Simulation summary

## Sr2CdO3 (strontium cadmium oxide) (space group P-3m1)
GGA-PBEsol results
Hill shear modulus: 45.34 GPa
E_Hill: 119.1 GPa
C11: 170.9 GPa
C12: 84.32 GPa
C13: 70.84 GPa

## YCu (space group Pm-3m)
PET-OMAD-S (machine-learned potential) results
Hill shear modulus: 33.67 GPa
E_Hill: 87.45 GPa
C11: 111.9 GPa
C12: 52.62 GPa
C44: 36.68 GPa
highest zone-center phonon frequency of the computed cell: 167.6 cm^-1
experiment: C11 113.4 GPa (300 K, experiment quoted from Morris et al. 2004), C12 48.4 GPa (300 K, experiment quoted from Morris et al. 2004), C44 32.3 GPa (300 K, experiment quoted from Morris et al. 2004)

## calcium metatantalate (CaTa2O6) (space group C2/m)
GGA-PBEsol results
Hill shear modulus: 53.84 GPa
E_Hill: 137.8 GPa
highest zone-center phonon frequency of the computed cell: 846.0 cm^-1
Poisson's ratio (Hill): 0.280
polycrystalline longitudinal sound velocity: 5.114 km s⁻¹
v_t (polycrystal): 2.829 km s⁻¹

## ordered CuAl0.5Ga0.5O2 (space group P-3m1), 1/1 superlattice
PET-MAD-S 1.6 (machine-learned potential) results
Hill shear modulus: 79.80 GPa
E_Hill: 207.8 GPa
highest zone-center phonon frequency of the computed cell: 777.1 cm^-1
Poisson's ratio (Hill): 0.302
polycrystalline longitudinal sound velocity: 7.003 km s⁻¹
v_t (polycrystal): 3.730 km s⁻¹

## CsRbNaP (cesium rubidium sodium phosphide) (space group P63mc)
SevenNet-l3i5 (machine-learned potential) results
Hill shear modulus: 8.08 GPa
E_Hill: 20.46 GPa
highest zone-center phonon frequency of the computed cell: 176.0 cm^-1
ΔH_mix relative to Rb2NaP (P63/mmc) and Cs2NaP (P63/mmc): 5.306 meV per atom
Poisson's ratio (Hill): 0.266
polycrystalline longitudinal sound velocity: 2.879 km s⁻¹

## Sc2SrSnO6 (scandium strontium tin oxide) (space group R3)
SevenNet-0 (machine-learned potential) results
Hill shear modulus: 57.07 GPa
E_Hill: 150.2 GPa
C11: 237.0 GPa
C12: 115.0 GPa
C13: 85.78 GPa
C33: 189.2 GPa

## intermetallic Zr2TiPt (space group P4/mmm)
PET-OMAD-S (machine-learned potential) results
Hill shear modulus: 38.92 GPa
E_Hill: 105.6 GPa
C11: 156.9 GPa
C12: 119.4 GPa
C13: 104.4 GPa
C33: 141.0 GPa

## CsInTe2 (space group I-4m2)
PET-OMat-S (machine-learned potential) results
Hill shear modulus: 11.05 GPa
E_Hill: 27.75 GPa
C11: 47.24 GPa
C12: 1.94 GPa
C13: 10.73 GPa
C33: 30.12 GPa

## FeIr7 (space group Fm-3m)
SevenNet-0 (machine-learned potential) results
remark: not the ground state
Hill shear modulus: 79.62 GPa
E_Hill: 222.3 GPa
C11: 430.0 GPa
C12: 320.2 GPa
C44: 102.2 GPa
Poisson's ratio (Hill): 0.396

## intermetallic HfTaNbIr (space group F-43m)
PET-OMAD-S (machine-learned potential) results
Hill shear modulus: 80.67 GPa
E_Hill: 213.0 GPa
C11: 323.0 GPa
C12: 134.2 GPa
C44: 72.64 GPa
Poisson's ratio (Hill): 0.320

## BaAlGaO4 (barium aluminum gallium oxide) (space group P1)
r²SCAN results
Hill shear modulus: 38.67 GPa
E_Hill: 100.4 GPa
highest zone-center phonon frequency of the computed cell: 885.4 cm^-1
Poisson's ratio (Hill): 0.298
polycrystalline longitudinal sound velocity: 5.412 km s⁻¹
v_t (polycrystal): 2.903 km s⁻¹

## Sc2SiGeO7 (space group Cm)
rigid-ion Morse (force field) results
Hill shear modulus: 70.40 GPa
E_Hill: 184.4 GPa
highest zone-center phonon frequency of the computed cell: 1041 cm^-1
Poisson's ratio (Hill): 0.310
polycrystalline longitudinal sound velocity: 8.235 km s⁻¹
v_t (polycrystal): 4.324 km s⁻¹

## intermetallic MoNi2 (space group P6/mmm)
EAM (force field) results
Hill shear modulus: 48.42 GPa
E_Hill: 129.2 GPa
C11: 222.5 GPa
C12: 102.7 GPa
C13: 65.64 GPa
C33: 255.9 GPa

## Ba2SrIn2As3P (space group Cm)
GGA-PBEsol results
Hill shear modulus: 20.86 GPa
E_Hill: 53.61 GPa
highest zone-center phonon frequency of the computed cell: 238.7 cm^-1
ΔH_mix relative to Ba2SrIn2As4 (C2/m) and Ba2SrIn2P4 (C2/m): 4.387 meV per atom
Poisson's ratio (Hill): 0.285
polycrystalline longitudinal sound velocity: 3.562 km s⁻¹

## Heusler ZrCu2In, at 4 GPa
PET-OMAD-S (machine-learned potential) results
Hill shear modulus: 52.76 GPa
E_Hill: 140.4 GPa
C11: 180.2 GPa
C12: 117.4 GPa
C44: 74.71 GPa
Poisson's ratio (Hill): 0.331

## NaInS (sodium indium sulfide) (space group Cmcm)
PET-MAD-S 1.6 (machine-learned potential) results
Hill shear modulus: 18.65 GPa
E_Hill: 46.71 GPa
Poisson's ratio (Hill): 0.253
polycrystalline longitudinal sound velocity: 3.877 km s⁻¹
v_t (polycrystal): 2.231 km s⁻¹
Debye temperature from elastic constants: 251.9 K